LDA predicts that Sc$_3$GeO (space group Pm$\bar{3}$m) has an atomic volume of 15.3 Å^3/atom.
r²SCAN+rVV10 gives NiAg (space group Pm$\bar{3}$m) an atomic volume of 13.5 Å^3/atom.
rMS-RPBEl gives CuPdScGe$_2$ (space group I$\bar{4}$m2) (-1.2% (001) biaxial strain) an atomic volume of 16.3 Å^3/atom.
PBEsol gives Cu$_2$GeTe$_3$ (copper germanium telluride) (space group Imm2) (-1.5% strain applied along the [001] axis) an atomic volume of 26.1 Å^3/atom.
optB88-vdW gives Ag$_2$O$_3$ (silver(III) oxide) (space group Fdd2) (-1% (100) biaxial strain) (remark: doubtful: it relaxed to a cell whose proportions differ from the given one's by over 8%) an atomic volume of 12.6 Å^3/atom. Measurements on unstrained Ag2O3 (Fdd2) find a volume of 12.36 Å³/atom (diffraction).
EAM (force field) gives PtTa (space group P4/nmm) (remark: doubtful: it relaxed to a cell whose proportions differ from the given one's by over 8%) an atomic volume of 17.2 Å^3/atom.
PBEsol predicts that NaAgTe (space group P63/mmc) has an atomic volume of 25.5 Å^3/atom.
PET-OMat-S (machine-learned potential) predicts that Mg4TeSe3 (space group Pm-3m) (+1% biaxial strain in the (111) plane) has an atomic volume of 22.8 Å^3/atom.
rVV10 gives PtHf$_2$S$_2$Se$_4$ (space group P3m1) an atomic volume of 23.6 Å^3/atom.
PET-OMAD-S (machine-learned potential) gives TiZrGe$_2$Si$_2$ (space group C2) an atomic volume of 15.9 Å^3/atom.
r²SCAN predicts that Pd$_3$Mg$_2$Sb (space group P$\bar{3}$m1) (+2.4% (0001) biaxial strain) has an atomic volume of 17.1 Å^3/atom.
HSE06 predicts that AlRh$_2$Si$_2$ (space group P$\bar{3}$m1) has an atomic volume of 14.2 Å^3/atom.
PET-MAD-S 1.6 (machine-learned potential) predicts that SrRaSTe (space group R3m) (+3% strain applied along the [0001] axis) has an atomic volume of 36.8 Å^3/atom.
MACE-MPA-0+D3(BJ) (machine-learned potential) gives CdI2-type silicon disulfide (-1.5% (0001) biaxial strain) an atomic volume of 17.7 Å^3/atom. Measurements on unstrained SiS2 (I-42d) find a volume of 21.34 Å³/atom (diffraction).
HSE12s predicts that MgInGa4O8 (space group F-43m) has an atomic volume of 10.9 Å^3/atom.
PBEsol predicts that Al2CF2 (space group P-3m1) has an atomic volume of 11.3 Å^3/atom.